{"formula": "Al4 Cu1", "sg": "I4/m", "xc": "EAM (force field)", "cell volume per atom [Å³ per atom]": 15.8}
{"formula": "ordered Sr0.5Ca0.5Pd2P2", "sg": "Cmmm", "xc": "AM05", "cell volume per atom [Å³ per atom]": 16.8}
{"formula": "wurtzite ZnO", "xc": "r2SCAN meta-GGA", "cell volume per atom [Å³ per atom]": 11.8, "measured": "volume = 11.90 Å³/atom (298 K, diffraction)"}
{"formula": "fcc Al", "xc": "r2SCAN meta-GGA", "cell volume per atom [Å³ per atom]": 15.9, "measured": "volume = 16.60 Å³/atom (diffraction)"}
{"formula": "rhombohedral GeTe", "xc": "DFT (PBEsol)", "cell volume per atom [Å³ per atom]": 26.2, "measured": "GeTe (Fm-3m): volume = 26.81 Å³/atom (diffraction)"}
{"formula": "Ir1 Mo3", "sg": "P-6m2", "xc": "r2SCAN meta-GGA", "cell volume per atom [Å³ per atom]": 15.4}
{"formula": "B2AsSb", "sg": "R3m", "case": "-1.5% uniaxial strain along [0001]", "xc": "r2SCAN meta-GGA", "cell volume per atom [Å³ per atom]": 15.8}
{"formula": "Al2 Ga1 N3", "sg": "I4/mmm", "xc": "r2SCAN meta-GGA", "cell volume per atom [Å³ per atom]": 8.6}
{"formula": "heazlewoodite-type Ni3Se2", "xc": "DFT (PBE)", "cell volume per atom [Å³ per atom]": 15.3, "measured": "volume = 15.21 Å³/atom (diffraction)"}
{"formula": "cubic Sr2Si", "sg": "Fm-3m", "xc": "DFT (PBE)", "cell volume per atom [Å³ per atom]": 37.2, "measured": "Sr2Si (Pnma): volume = 33.35 Å³/atom (diffraction)"}
{"formula": "hcp Mg", "sg": "P63/mmc", "xc": "r2SCAN meta-GGA", "cell volume per atom [Å³ per atom]": 22.4, "measured": "volume = 23.24 Å³/atom (diffraction)"}
{"formula": "antifluorite Rb2Te", "sg": "Fm-3m", "case": "uniaxial strain ∥ [001]: -2%", "xc": "DFT (PBE)", "cell volume per atom [Å³ per atom]": 52.4}
{"formula": "bcc Ta", "case": "+0.75% biaxial strain parallel to (001)", "xc": "PET-MAD-S 1.6 (machine-learned potential)", "cell volume per atom [Å³ per atom]": 18.2, "measured": "unstrained Ta (Im-3m): volume = 18.01 Å³/atom (diffraction)"}
{"formula": "zinc-blende AlP", "sg": "F-43m", "xc": "DFT (PBEsol)", "cell volume per atom [Å³ per atom]": 20.4}
{"formula": "B1 Sb1", "sg": "F-43m", "xc": "DFT-LDA", "cell volume per atom [Å³ per atom]": 17.5}
{"formula": "diamond (C)", "case": "-0.8% biaxial strain parallel to (001)", "xc": "DFT (PBE)", "cell volume per atom [Å³ per atom]": 5.6, "measured": "unstrained C (Fd-3m): volume = 5.67 Å³/atom (diffraction)"}
{"formula": "Ca1 Pt5", "sg": "P6/mmm", "xc": "r2SCAN meta-GGA", "cell volume per atom [Å³ per atom]": 18.1}
{"formula": "SrAuSb", "sg": "P63/mmc", "xc": "DFT-LDA", "cell volume per atom [Å³ per atom]": 26.4, "measured": "volume = 27.40 Å³/atom (diffraction)"}
{"formula": "half-Heusler HfNiSn", "sg": "F-43m", "case": "at a pressure of 4 GPa", "xc": "r2SCAN meta-GGA", "cell volume per atom [Å³ per atom]": 18.1, "measured": "HfNiSn (F-43m) at ambient pressure: volume = 18.77 Å³/atom (diffraction)"}
{"formula": "Na1 O2 Tl1", "sg": "R-3m", "xc": "r²SCAN+rVV10", "cell volume per atom [Å³ per atom]": 13.2}
{"formula": "cubic TaC", "case": "at a pressure of 7.5 GPa", "xc": "PET-OMAD-S (machine-learned potential)", "cell volume per atom [Å³ per atom]": 10.7, "measured": "TaC (Fm-3m) at ambient pressure: volume = 11.04 Å³/atom (diffraction)"}
{"formula": "Ag1 Al4", "sg": "I4/mmm", "xc": "DFT (PBEsol)", "cell volume per atom [Å³ per atom]": 16.2}
{"formula": "Li1 N2 P1", "sg": "I-42d", "xc": "DFT (PBEsol)", "cell volume per atom [Å³ per atom]": 9.3, "measured": "volume = 9.31 Å³/atom (diffraction)"}
{"formula": "1T-SnS2", "case": "-1% biaxial strain parallel to (0001)", "xc": "DFT-LDA", "cell volume per atom [Å³ per atom]": 21.2}